Simulation summary

According to rev-vdW-DF2, defect chalcopyrite Ga2ZnSe4 has a volume of 24 Å³ per atom.
According to DFT-r2SCAN, AuCuTlO4 [C2/c, monoclinic] has a largest atomic moment of 0.60 μB, a magnetisation of 0.00 T and a lead of parallel spins over the best other order of -8 meV per magnetic atom.
According to DFT-HSE06, Ti2LaAgO6 [R32, rhombohedral] has a calculated least direct gap of 3.03 eV.
At the r²SCAN+rVV10 level, shandite-type Ni3Sn2S2 [R-3m] shows an energy of formation of -0.4 eV per atom.
At the DFT-r2SCAN level, 1T'-TaTe2 [C2/m, monoclinic] shows a ratio of the density of states at the Fermi level to its mean on the emptier side of 1.00 and a mean density of states on the emptier side of 0.42 per eV per atom.
At the DFT-r2SCAN level, Ni4MgLaH7 [F-43m, cubic] shows an energy of formation of -0.3 eV per atom.
At the DFT-r2SCAN level, RbClO4 [I41/amd] shows a volume of 16 Å³ per atom. As measured, RbClO4 (Pnma) has a volume of 16.82 Å³/atom (diffraction).
At the DFT-r2SCAN level, UBeN2 [P4/mmm, tetragonal] shows a density of 11.00 g/cm³, a cohesive energy of 5.90 eV/atom and a states at Fermi level of 0.408 per eV per atom.
At the G0W0 with the Bethe-Salpeter equation (from r²SCAN) level, AlCs3O3 [P21/c, monoclinic] shows a calculated optical gap by G0W0 and the Bethe-Salpeter equation of 4.34 eV, an energy of the lowest direct exciton by G0W0 and the Bethe-Salpeter equation of 4.34 eV and a calculated binding energy of the exciton that the optical gap counts of 0.55 eV.
According to DFT-r2SCAN, Y4SrBa2O9 [R3c, rhombohedral] has a density of 5.37 g/cm³, an energy above competing phases of 11 meV/atom and a cohesive energy of 6.49 eV/atom.
According to r²SCAN+U, Fe2Ca3O5Cl2 [Cmme, orthorhombic] has a density of 3.66 g/cm³ and an energy above competing phases of 15 meV/atom.
According to DFT-r2SCAN, TiNi3 [P63/mmc] has an energy of formation of -0.5 eV per atom. Experiment gives TiNi3 (D024, P63/mmc) a formation enthalpy of -140 kJ/mol.
According to DFT-r2SCAN, SnInRh [F-43m, cubic] has a net moment of 0.0 μB per atom.
At the r²SCAN+U level, wolframite-type MoNiO4 [P2/c, monoclinic] shows a gain of the lowest order found, collinear or not, over the try's own of 0.0 meV per magnetic atom, a gain of a non-collinear order with the crystal held of 0.0 meV per magnetic atom, a gain of a non-collinear order over the lowest collinear one of 0.0 meV per magnetic atom, a gain of a non-coplanar order over the lowest flat or collinear one of 0.0 meV per magnetic atom, a lead of the lowest order, collinear or not, over parallel spins of 10 meV per magnetic atom and a magnetisation with spins free to turn of 0.00 T.
At the DFT-r2SCAN level, Cd2SnBi2 [P-3m1] shows a net moment of 0.0 μB per atom.
According to DFT-r2SCAN, NpRb2O4 [I4/mmm, tetragonal] has a calculated least direct gap of 1.67 eV.
According to DFT-PBE, BaNiCrF7 [Imma] has a net moment of 0.1 μB per atom.
At the DFT-r2SCAN level, NiFeB2 [Pmn21, orthorhombic] shows a bulk modulus of 255 GPa.
At the DFT-r2SCAN level, EuRu2Ge2 [I4/mmm] shows a bulk modulus of 107 GPa.
At the DFT-r2SCAN level, TlAgTe2 [P-4m2] shows a net moment of 0.0 μB per atom.
According to DFT-r2SCAN, In2AuNi3Mn2 [P-4m2, tetragonal] has a net moment of 1.2 μB per atom.
At the DFT-r2SCAN level, Ra2PaSbO6 [R-3] shows an energy of formation of -2.9 eV per atom.
At the r²SCAN+rVV10 level, montroydite (HgO) [Pnma] shows a volume of 17 Å³ per atom. In experiments on it, the volume is 16.07 Å³/atom (diffraction).
At the DFT-r2SCAN level, LiNiSnO4 [Imma] shows a volume of 11 Å³ per atom.